HSE06@PBE run on MgS (magnesium sulfide) (P63mc), biaxially strained by -1.2% in the (0001) plane finished: computed band gap = 4.72 eV
DFT-PBE run on Au-Ag compound AuAg3 (Cmmm), uniaxial strain ε = -1.5% along [001] (remark: doubtful) finished: Fermi velocity averaged over the Fermi surface = 11.81 10⁵ m/s
RPBE run on β-BiPd finished: near-Fermi-level density of states (DOS, window half-width ≈ 0.4 eV) = 0.470 states/eV per atom
DFT (LDA) run on ordered Cd0.5Zn0.5Se0.5Te0.5 (P3m1), biaxially strained by +1.5% in the (11-20) plane finished: computed band gap = 0.55 eV
DFT-PBE run on GdCo3B2 (gadolinium cobalt boride) (P6/mmm), uniaxial strain ε = +3% along [0001] finished: magnetic moment per atom = 1.14 μ_B/atom [experiment: unstrained GdCo3B2 (P6/mmm): saturation moment per atom 1.15 μB]
MACE-MPA-0 (machine-learned potential) run on In2PAs (R3m), +2.4% biaxial strain in the (11-20) plane finished: ΔE vs. the undeformed cell = 10.56 meV/atom, mean in-plane normal stress in the tension-positive convention = 2.454 GPa
DFT-PBEsol run on zinc-blende ZnTe finished: volume per atom = 27.9 A^3/atom [experiment: volume 28.22 Å³/atom (diffraction)]
DFT-PBEsol run on S2 Se1 Sn3 (P-3m1) finished: formation energy = -0.45 eV per atom